DFT results

At the HSE06+D3(BJ) level, TiPt3S4Se4 [P3m1] (at 1 GPa) shows a density of states within about 0.4 eV of the Fermi level of 0.146 states/eV per atom. According to PBEsol, HfWO5 [C2/m] (-0.5% uniaxial strain along [001]) has an energy relative to the unstrained cell of 0.169 meV/atom and a uniaxial stress, positive in tension of -0.690 GPa. At the PBEsol level, ZrGeO4 [Cmmm] shows a bulk modulus of 218 GPa. As measured, ZrGeO4 (I41/a) has a bulk modulus of 238 GPa (high-pressure angle-dispersive powder X-ray diffraction). According to MACE-MPA-0 (machine-learned potential), Ta7Ni [I4/mmm] has an elastic constant C44 of 60.33 GPa, a Poisson's ratio (Hill average) of 0.383, a longitudinal speed of sound in a polycrystal of 4.173 km/s, a transverse speed of sound in a polycrystal of 1.815 km/s and an elastic Debye temperature of 236.3 K. According to r²SCAN, CuCrCl3Br [P1] (remark: not the ground state) has a calculated band gap of 0.63 eV. According to DD-r²SCANH+SOC, La3TiO4Cl5 [Pnma] ((100) plane strained biaxially by -2%) has a calculated band gap of 5.96 eV. At the rVV10 level, C8H8BrNSe2 [P21] (at 2 GPa) shows a volume of 11.3 Å³/atom. At the CAM-B3LYP level, Cd4Hg2SeSTe4 [C222] shows a calculated band gap of 3.15 eV. At the CAM-B3LYP level, Ga6As5Sb [Pm] shows an onset of strong absorption (10 per μm) of 4.147 eV, a reflectance at 589 nm of 23.21 %, a refractive index at 589 nm of 2.859, an extinction coefficient at 589 nm of 0.000, a refractive index at 193 nm of 3.864 and an extinction coefficient at 193 nm of 1.646. At the r²SCAN level, Ti2PtSe6 [C2/m] (at 1.5 GPa) shows a calculated band gap of 0.00 eV. At the HSE06 level, Pb2FeNbO6 [Fm-3m] (remark: not the ground state) shows a calculated band gap of 2.53 eV. In the lab, PbFe0.5Nb0.5O3 (perovskite, Cm) shows a band gap of 2.67 eV (ceramic). At the LDA+U level, Lu3O8 [P-62m] (on the lattice of U3O8) shows a density of states within about 0.4 eV of the Fermi level of 1.652 states/eV per atom. According to PBEsol, In3Al2P5 [C2/m] (+1.2% biaxial strain in the (001) plane) has a density of states within about 0.2 eV of the Fermi level of 0.454 states/eV per atom, an energy relative to the unstrained cell of 2.432 meV/atom and a mean in-plane stress, positive in tension of 1.703 GPa. According to rev-vdW-DF2, MoSn3S8 [P3m1] has a density of states within about 0.4 eV of the Fermi level of 0.229 states/eV per atom. At the r²SCAN level, Cd2Hg2STe3 [P3m1] ((0001) plane strained biaxially by +1%) shows an energy relative to the unstrained cell of 1.477 meV/atom and a mean in-plane stress, positive in tension of 0.711 GPa. At the MACE-MPA-0 (machine-learned potential) level, Ni2CoSi [F-43m] shows a volume of 10.7 Å³/atom.